Calculated properties

Compound; Symmetry; Case; Theory; Remark; Result; experimental value
V6CoNi; Pm-3; +2% [001] uniaxial strain; PET-OMat-S (machine-learned potential); -; "energy relative to the unstrained cell 4.852 meV/atom; uniaxial stress, positive in tension 6.115 GPa"; -
wolframite-type magnesium tungsten oxide; P2/c; +1.6% equibiaxial strain in (100), other strain components zero; r2SCAN; -; calculated smallest direct gap 3.636 eV; unstrained MgWO4 (wolframite, monoclinic, P2/c): band gap 4.06 eV
stannite-type copper manganese tin sulfide; -; +3% equibiaxial strain in (110), other strain components zero; PBEsol; -; "density of states within about 0.2 eV of the Fermi level 0.128 states/eV per atom; spin polarisation near the Fermi level 18.88 %; largest spin moment on one atom 4.099 μB; mean in-plane stress, positive in tension 4.502 GPa"; unstrained Cu2MnSnS4 (I-42m): ordered moment 4.28 μB (single crystal, for Mn, 2 K, single-crystal neutron diffraction)
LiSrGaP2; I-4m2; uniaxial strain ∥ [110]: +2%, transverse dimensions constant; PBEsol; -; lowest optical phonon at the zone centre (negative if imaginary) 69.98 cm⁻¹; -
indium(III) phosphide; -; -1.5% [110] uniaxial strain; PBE; -; lowest optical phonon at the zone centre (negative if imaginary) 290.9 cm⁻¹; -
KBiSn2O6; P4/mmm; -; PBEsol; -; "density 7.294 g/cm³; mean distance to the nearest neighbour 2.176 Å; lattice constant a 4.045 Å; lattice constant c 8.090 Å; mean distance from the Sn site to its 6 nearest neighbours 2.036 Å"; -
Ge3Si; Cm; biaxial ε∥ = +3%, (001) plane; PBEsol; -; mean in-plane stress, positive in tension 4.119 GPa; -
Ni2AgSn; Fm-3m; -; MACE-MPA-0 (machine-learned potential); -; lowest optical phonon at the zone centre (negative if imaginary) 129.8 cm⁻¹; -
MgZrAgTl; F-43m; -; PBE; -; lowest optical phonon at the zone centre (negative if imaginary) 85.61 cm⁻¹; -
LuAgNb4O12; P-1; -; vdW-DF-C09; doubtful; hole mass (harmonic mean over directions) 5.774 m_e; -
Cd3In; Pm-3m; -; PET-OMat-S (machine-learned potential); -; volume 24.2 Å³/atom; -
Zn2GeSiN4; P21; -2% [100] uniaxial strain; PBE; -; "lattice constant a 5.290 Å; lattice constant b 5.165 Å; lattice constant c 6.453 Å; density 5.415 g/cm³; mean distance to the nearest neighbour 1.851 Å; shortest distance from Ge to its first shell of neighbours 1.857 Å"; -
B1 indium(III) nitride; -; +0.8% [001] uniaxial strain; MACE-MPA-0 (machine-learned potential); -; volume 13.0 Å³/atom; unstrained InN (P63mc): volume 15.39 Å³/atom (diffraction)
WSeTe; -; ultrathin sheet, uniaxial strain εxx = +1%, x ∥ shortest lattice vector; PBE; -; electron affinity 3.41 eV; -
InGaAs2; P-4m2; lattice fixed to that of InGaSb2; B3LYP; doubtful: the run may have ended in a false, metastable or unconverged electronic or spin state; calculated band gap 0.43 eV; Ga0.5In0.5As (alloy): band gap 0.8 eV (polycrystal, 100 K, direct, n = 5e16 to 2.5e18 cm-3, photoconductivity)
YSc2InN4; I-4m2; -; PBEsol; without LO-TO splitting; top optical phonon 508 cm-1; -
ScCu2; I4/mmm; -; LDA; -; "density of states within about 0.2 eV of the Fermi level 0.393 states/eV per atom; mean Fermi velocity 4.973 10⁵ m/s"; -
Cu2VN2Br; P-6m2; -; PBEsol; doubtful: it includes the strain energy of another functional's geometry; energy of formation -0.05 eV/atom; -
EuHfSSe2; Pnma; -; PBE+U; -; largest spin moment on one atom 6.720 μB; -
IrPt3Si4; I4mm; -; MACE-MPA-0 (machine-learned potential); -; volume 14.3 Å³/atom; -
TiTaCo2; Pmm2; -; PBEsol; -; "density of states within about 0.2 eV of the Fermi level 0.971 states/eV per atom; mean Fermi velocity 2.616 10⁵ m/s"; -
carborundum; P3m1; -; PBEsol; -; density of states within about 0.4 eV of the Fermi level 0.254 states/eV per atom; -
CoNiGeSi; Pmm2; -0.75% uniaxial strain along [100]; PBEsol; -; "lattice constant a 2.908 Å; lattice constant b 3.385 Å; lattice constant c 14.38 Å; density 7.680 g/cm³; mean distance to the nearest neighbour 2.343 Å; shortest distance from Ge to its first shell of neighbours 2.375 Å"; -
CoNi2Cu2; R-3m; -; PET-OMat-S (machine-learned potential); -; lowest optical phonon at the zone centre (negative if imaginary) 77.73 cm⁻¹; -
HfS2; -; sheet; MS2; -; electron affinity 5.13 eV; -
In12P6BiSb4As; Cm; -; MACE-MPA-0 (machine-learned potential); -; volume 30.9 Å³/atom; -
γ-tellurium(IV) oxide; -; +2.4% [100] uniaxial strain; PBE; -; "longest distance from Te to its first shell of neighbours 2.209 Å; mean transverse strain -0.168 %"; -
W3NbS8; P-6m2; biaxial ε∥ = +3%, (0001) plane; GFN1-xTB (tight binding); -; "density of states within about 0.4 eV of the Fermi level 0.261 states/eV per atom; energy relative to the unstrained cell 19.59 meV/atom; mean in-plane stress, positive in tension 5.791 GPa"; -
ferrous bromide; -; ultrathin sheet; PBEsol; without LO-TO splitting; top optical phonon 238 cm-1; -
Ba2ZrSnO6; P4/mmm; +0.5% biaxial strain in the (001) plane; PBEsol; -; volume 14.5 Å³/atom; -
LuCuSn; P63mc; -; r2SCAN; -; calculated band gap 0.00 eV; -
Cu2AuGa; Fm-3m; -; PBEsol; -; volume 13.7 Å³/atom; -